DFT results

compound; symmetry; case; theory; remark; result; expt.
LuMo₅; P4/mmm; uniaxially strained by +1% along [100], zero transverse strain; PET-OMAD-S (machine-learned potential); -; "energy relative to the unstrained cell 1.654 meV/atom; uniaxial stress, positive in tension 3.131 GPa"; -
Rh₅Au; P4/mmm; lattice fixed to that of Pt₅Au; PET-OMat-S (machine-learned potential); without LO-TO splitting; highest zone-center phonon frequency 187 cm⁻¹; -
ZrFe₄Au; F4̄3m; -; HISS; -; net magnetic moment 1.76 μB per atom; -
Mg2NF; I41/amd; +1% biaxial strain in the (110) plane; DFT-PBEsol; -; volume 11.1 Å³ per atom; unstrained Mg2NF (I41/amd): volume = 11.00 Å³/atom (diffraction)